First-principles data

| Compound | Space group | System | Functional | V/N [A^3/atom] | experimental value |
|---|---|---|---|---|---|
| zircon-type HfSiO4 | - | - | PBE | 11.0 | volume 10.73 Å³/atom (diffraction) |
| ZrAg5Sn2 | Pmm2 | -1% biaxial strain in the (100) plane | LDA | 18.2 | - |